First-principles data

We ran r2SCAN meta-GGA on Ge₇C in Amm2 (+1.6% biaxial strain in the (001) plane, other dimensions held) and found that its density of states within about 0.2 eV of the Fermi energy is 0.104 states/eV per atom, its strain energy is 5.867 meV per atom and its average in-plane stress (σ_xx + σ_yy)/2 (tensile > 0) is 2.831 GPa.

When Li₃PTeSe₃ in Cm (+1.5% biaxial strain in the (100) plane, other dimensions held) is calculated with r2SCAN meta-GGA (remark: without LO-TO splitting), the top zone-centre optical mode is 418 cm⁻¹.

When In₆N₃PAs₂ in P31m (at 4 GPa) is calculated with HSE06 hybrid DFT, the density of states within about 0.4 eV of the Fermi energy is 0.095 states/eV per atom.

When Ba₂SrCaCd in P4/mmm is calculated with DFT (PBEsol), the average volume per atom is 52.1 Å³/atom.

When Zn2Cd4SeTe5 in P3m1 (+3% biaxial strain in the (0001) plane) is calculated with BEEF-vdW, the strain energy is 11.04 meV per atom and the average in-plane stress (σ_xx + σ_yy)/2 (tensile > 0) is 1.804 GPa.

When Ba₂NiHg in R3m (on the lattice of Ba2NiZn) is calculated with HSE06 hybrid DFT, the calculated bandgap energy is 0.00 eV.

We ran DFT (PBEsol) on GaAl₂Ge in R3m and found that its average volume per atom is 18.7 Å³/atom.

When Ti₃SnO₈ in C222 is calculated with HSE06 hybrid DFT, the mean Sn–neighbor distance (6 nearest neighbors) is 2.034 Å.

We ran DFT (PBEsol) on Zr6InSi in Pm-3 and found that its ν_VRH is 0.322, its isotropic aggregate V_P is 4.958 km/s, its S-wave velocity of the polycrystalline material is 2.541 km/s and its elastic-constant Debye temperature T_D is 309.4 K.

When SiN₂ in Pa3̄ (-2.4% biaxial strain in the (001) plane) is calculated with r2SCAN meta-GGA, the static k value is 10.2.

We ran N12 on Mg₂SeTe in P4/mmm and found that its harmonic average of the effective mass of holes over crystal directions is 0.469 m0, its Voigt–Reuss–Hill shear modulus is 37.40 GPa, its Young's modulus (Voigt–Reuss–Hill average) is 91.43 GPa, its second-order elastic constant C11 is 104.3 GPa and its second-order elastic constant C12 is 32.41 GPa.

We ran MACE-MPA-0 (machine-learned potential) on Cu3AsTe2Se2 in C2 and found that its average volume per atom is 24.7 Å³/atom.

We ran DFT-LDA on Al2S3 in Imm2 and found that its average volume per atom is 20.5 Å³/atom.

We ran DFT (PBEsol) on Hf₄NbMoC₆ in C2/m (remark: doubtful: the cell and its end members may not have kept one structure) and found that its mixing energy relative to Hf₂NbC₃ and Hf₂MoC₃ in the P3̄m1 structure is 1.562 meV per atom.

When In₇AlP₈ in F4̄3m is calculated with PET-MAD-S 1.6+D3(BJ) (machine-learned potential), the ΔH_f is -0.39 eV atom⁻¹.

When KCuF₂ in I4̄2d is calculated with MS1, the calculated minimum direct band gap is 0.164 eV.

We ran WC on Pb₅SSe₃Te in I4mm (-0.75% uniaxial strain along [001]) and found that its strain energy is 0.631 meV per atom and its σ_uniaxial (tensile > 0) is -0.943 GPa.

When 1T-TaS₂ (+3.6% uniaxial strain along [11-20]) is calculated with rVV10 (remark: without LO-TO splitting), the top zone-centre optical mode is 354 cm⁻¹. As measured, unstrained TaS2 (2H, P63/mmc) has a highest zone-centre phonon of 404 cm⁻¹ (single crystal, 300 K, Raman spectroscopy).

When BeZnTe₂ in P4̄m2 (+1.5% uniaxial strain along [001]) is calculated with r2SCAN meta-GGA, the avg. transverse strain ε_T is -0.473 %.

When BN in F-43m (+3.6% uniaxial strain along [111]) is calculated with DD-RSH-CAM, the calculated bandgap energy is 6.56 eV. Measurements on unstrained BN (cubic, F-43m) find a band gap of 6.4 eV.

When Nb4N5 in I4/m is calculated with BLYP, the density of states within about 0.2 eV of the Fermi energy is 0.226 states/eV per atom.

We ran DFT (PBEsol) on Ti₂NbBi in P4/mmm and found that its calculated bandgap energy is 0.00 eV.

When AlB5P5As in Pm is calculated with DFT-LDA (remark: doubtful: it includes the strain energy of another functional's geometry), the ΔH_f is -0.21 eV atom⁻¹.

When MgLaPd₂Ga in I4̄m2 is calculated with rev-vdW-DF2, the average volume per atom is 20.8 Å³/atom.

When Na₄Mg₂Zn₂Sb₃As in Fmm2 is calculated with DFT (PBEsol) (remark: doubtful: the cell and its end members may not have kept one structure), the mixing energy relative to Na₂MgZnAs₂ and Na₂MgZnSb₂ in the P4̄m2 structure is 2.335 meV per atom.

We ran r2SCAN+D3(BJ) on ZnAg₂SiS₄ in Pmn2₁ and found that its softest optical mode frequency at q = 0 (negative if unstable) is 33.87 cm⁻¹, its average high-frequency dielectric constant is 5.860 and its directionally averaged long-wavelength refractive index is 2.421.

When CaB2SiO6 in R-3 (-1% biaxial strain in the (11-20) plane) is calculated with RS-DDH, the calculated minimum direct band gap is 9.503 eV.

We ran r2SCAN meta-GGA on Mn₃FeAl₄ in P4/mmm (+3% biaxial strain in the (110) plane) (remark: doubtful: the cell isn't fully relaxed) and found that its density of states within about 0.2 eV of the Fermi energy is 0.617 states/eV per atom, its DOS spin polarization near E_F is -36.99 %, its largest atomic spin magnetic moment is 2.872 μ_B, its strain energy is 25.09 meV per atom and its average in-plane stress (σ_xx + σ_yy)/2 (tensile > 0) is 2.619 GPa.

We ran HSE06 hybrid DFT on CaMgGe in P4/nmm and found that its calculated bandgap energy is 0.48 eV.

We ran DFT-LDA on Cd3PbS4 in Pm-3m and found that its average volume per atom is 20.7 Å³/atom.

We ran r2SCAN meta-GGA on La3Ni2 in Fmmm and found that its calculated bandgap energy is 0.00 eV.

When GeS2 in Pa-3 is calculated with optB88-vdW (remark: doubtful: it includes the strain energy of another functional's geometry), the energy relative to the I4̄2d phase is 345.2 meV per atom.